When rhombohedral La4ON2 (R-3m) is calculated with rev-vdW-DF2, the volume is 20.9 A^3/atom.

We ran r²SCAN with the coupling to phonons on Hf3CSb (Cmcm) and found that its electronic specific heat coefficient γ calculated with r2SCAN is 6.24 mJ/(mol K²).

We ran r2SCAN meta-GGA on orthorhombic Mg6Ge2Si (Immm) and found that its density ρ is 2.75 g/cc, its energy relative to competing phases is 0 meV atom⁻¹ and its cohesive energy E_c is 2.82 eV atom⁻¹.

We ran r²SCAN+rVV10 on tetragonal Ga2PbTe (I-42d) and found that its ΔE_f is -0.06 eV atom⁻¹.

When ZrSnSe4 (P2/m) is calculated with rev-vdW-DF2, the magnetization M is 0.00 μB per atom.

We ran G0W0 with spin-orbit coupling on 2H-MoTe2 and found that its calculated VBM–CBM gap is 1.05 eV. In the lab, it shows a band gap of 0.88 eV (2H, 300 K, infrared measurement at ambient conditions).

We ran r2SCAN meta-GGA on a (0001)-oriented hexagonal Mn3Ir surface (P6_3/mmc) and found that its work function is 4.56 eV.

When monoclinic K2In2SnO6 (C2/m) is calculated with r2SCAN meta-GGA, the volume is 15.5 A^3/atom.

We ran r2SCAN meta-GGA on monoclinic ScP3O9 (Cc) and found that its bulk modulus K is 47 GPa.

We ran r2SCAN meta-GGA on pyrochlore Sm2Sn2O7 and found that its density ρ is 7.41 g/cc and its energy relative to competing phases is -110 meV atom⁻¹.

We ran phonons at Γ and the response to a field (r²SCAN+rVV10) on trigonal ordered Mg0.2Zn0.8Te (P3m1) and found that its static dielectric constant used in AMSET is 9.5 and its ħω_po is 27 meV.

When mitrofanovite Pt3Te4 is calculated with r²SCAN+D4, the magnetization M is 0.00 μB per atom.

When tetragonal Sr2AlTaO6 (P4/mmm) (gap: own, wavelength: 589, thickness: 500) is calculated with r²SCAN with independent particles and r²SCAN0's gap, at long wavelengths, the static refractive index in the independent-particle approximation is 1.921 and the independent-particle birefringence Δn in the long-wavelength limit is 0.052.

We ran HSE06 hybrid DFT on rhombohedral Ba2Hf7O16 (R-3) and found that its low-frequency dielectric constant is 18.7.

When orthorhombic YScSe3 (Pnma) is calculated with r²SCAN+rVV10, the magnetization M is 0.00 μB per atom.

We ran HSE06 hybrid DFT on orthorhombic GdTeCl (Pmmn) and found that its calculated min. direct gap is 2.38 eV.

We ran HSE06 hybrid DFT on monoclinic YNbO2(SeO3)2 (P2_1/c) and found that its calculated min. direct gap is 5.20 eV, its density ρ is 3.72 g/cc and its energy relative to competing phases is 54 meV atom⁻¹.

We ran r²SCAN+rVV10 on Ba2Ge2Te5 (Pna21) and found that its ΔE_f is -1.03 eV atom⁻¹.

We ran r²SCAN+rVV10 on a (001)-oriented tetragonal RbZn4P3 surface (P4/mmm) and found that its surface energy γ is 0.43 J/m².

When CdIn7 (Fm-3m) is calculated with r2SCAN meta-GGA, the density ρ is 7.38 g/cc, the cohesive energy E_c is 2.22 eV atom⁻¹ and the density of states at the Fermi level is 0.41 per eV per atom.

We ran HSE06+D3 on orthorhombic Bi2SeS2 (Pnma) and found that its calculated VBM–CBM gap is 1.70 eV.

We ran r²SCAN+rVV10 on Sc2InC (P63/mmc) and found that its magnetization M is 0.00 μB per atom.

We ran r²SCAN+rVV10 on BaSrCaWO6 (Cm) and found that its ΔE_f is -3.11 eV atom⁻¹.

When delafossite AgScO2 is calculated with r2SCAN meta-GGA, the bulk modulus K is 137 GPa.

We ran r²SCAN+rVV10 on hexagonal La3AgSnSe7 (P6_3) and found that its bulk modulus K is 56 GPa.

When ZnIn2SnO6 (R3) is calculated with HSE06 hybrid DFT, the HSE06 BTE lattice thermal conductivity κ_L in the best-conducting direction at 300 K is 6.50 W/(m K).

We ran DFT (PBEsol) on the (103) surface of Sc3SiS2 (Immm) and found that its work function is 3.56 eV.

When DyNbO4 (I41/amd) is calculated with r2SCAN meta-GGA, the ΔE_f is -3.36 eV atom⁻¹.

When tetragonal LiAlTiO4 (P4_322) (temperature: 300) is calculated with Boltzmann equation in the hybrid HSE06, the direction-averaged lattice thermal conductivity κ_lat at 300 K from the HSE06 phonon BTE is 6.64 W/(m K), the lowest principal lattice thermal conductivity (LTC) at 300 K from an HSE06 phonon BTE calculation is 6.47 W/(m K), the κ_ph anisotropy ratio (max/min, 300 K, HSE06-BTE) is 1.08, the mode-averaged relative phonon linewidth ⟨Γ/ω⟩ (HSE06 + BTE, 300 K) is 3.19 % and the coherence fraction κ_C/κ_L at 300 K (HSE06, BTE) is 14.70 %.

We ran HSEsol on cubic Cd3BeTe4 (P-43m) and found that its magnetization M is 0.00 μB per atom.

When In2SbAs (P-4m2) is calculated with Meep, on r²SCAN+rVV10, the dense-line contrast of the mask is 92.2 % and the mask-induced best-focus difference between two pitches is 14.2 nm.

When monoclinic PdAg4 (C2/m) is calculated with r²SCAN, with independent particles, the optical constant k of the film at 365 nm is 2.12 and the index of refraction of the film at 365 nm is 1.24.